{"compound": "Y2GaAl4Si", "space_group": "Amm2", "system": "+0.75% biaxial strain in the (001) plane", "method": "PET-OMat-S (machine-learned potential)", "volume [Å³/atom]": 19.4}
{"compound": "As2Ir2O7", "space_group": "#227", "method": "DFT-LDA", "volume [Å³/atom]": 10.6}
{"compound": "CaPt2GaPb", "space_group": "P4/nmm", "method": "DFT (PBEsol)", "volume [Å³/atom]": 20.7}
{"compound": "Ni3Sb2", "space_group": "#72", "system": "ε_biax = -1% in the (001) plane", "method": "HSE06 hybrid DFT", "volume [Å³/atom]": 15.3}
{"compound": "CSe2", "space_group": "#64", "system": "under 4 GPa", "method": "rVV10", "volume [Å³/atom]": 22.4}
{"compound": "InGa3Al2As2Sb4", "space_group": "#1", "system": "+2% strain applied along the [010] axis", "method": "HSE06 hybrid DFT", "volume [Å³/atom]": 28.1}
{"compound": "Hf3B2", "space_group": "#127", "method": "DFT (PBEsol)", "volume [Å³/atom]": 14.3}
{"compound": "GaCoF6", "space_group": "#148", "system": "-1.5% strain applied along the [0001] axis", "method": "r2SCAN meta-GGA", "volume [Å³/atom]": 11.6}
{"compound": "YbPd3B2", "space_group": "#191", "method": "MACE-MPA-0 (machine-learned potential)", "volume [Å³/atom]": 13.7}
{"compound": "FeSi-type ZrSb", "method": "DFT (PBEsol)", "volume [Å³/atom]": 22.1}
{"compound": "VSn4Te10", "space_group": "#164", "system": "-1% strain applied along the [11-20] axis", "method": "rVV10", "volume [Å³/atom]": 31.7}
{"compound": "Nb3Mo2Ru5", "space_group": "#123", "method": "MACE-MPA-0 (machine-learned potential)", "volume [Å³/atom]": 15.6}
{"compound": "Pd2AuBi4", "space_group": "#166", "system": "under 1 GPa", "method": "r2SCAN meta-GGA", "volume [Å³/atom]": 24.8}
{"compound": "Mg3Y2O6", "space_group": "#160", "method": "MACE-MPA-0 (machine-learned potential)", "volume [Å³/atom]": 14.2}
{"compound": "Ti2Nb4Mo8AlAg", "space_group": "#12", "system": "+0.8% strain applied along the [100] axis", "method": "MACE-MPA-0 (machine-learned potential)", "volume [Å³/atom]": 16.6}
{"compound": "Co10NiPtAl4", "space_group": "#44", "method": "EAM (force field)", "volume [Å³/atom]": 12.4}
{"compound": "MoAu5", "space_group": "#10", "system": "ε_biax = +1.6% in the (001) plane", "method": "SevenNet-l3i5 (machine-learned potential)", "volume [Å³/atom]": 18.0}
{"compound": "ordered Ge0.9Sn0.1", "space_group": "#82", "method": "DFT (PBEsol)", "volume [Å³/atom]": 24.0}
{"compound": "Cu2HgTiSe2Te2", "space_group": "#5", "method": "r2SCAN meta-GGA", "volume [Å³/atom]": 26.1}
{"compound": "TeSO4", "space_group": "C2/c", "method": "rev-vdW-DF2", "volume [Å³/atom]": 18.6}
{"compound": "TaP", "space_group": "#63", "system": "ε_biax = -1% in the (001) plane", "method": "r2SCAN meta-GGA", "volume [Å³/atom]": 15.2}
{"compound": "C24H12", "space_group": "P21/c", "system": "at 2 GPa", "method": "r²SCAN+D3(BJ)-ATM", "volume [Å³/atom]": 8.6, "lab value": "C24H12 (P21/c) at ambient pressure: volume 9.92 Å³/atom (diffraction)"}
{"compound": "CePt4In", "space_group": "#216", "method": "r2SCAN meta-GGA", "volume [Å³/atom]": 18.4}
{"compound": "Zr2Ti2C3", "space_group": "#12", "method": "DFT (PBEsol)", "volume [Å³/atom]": 13.1}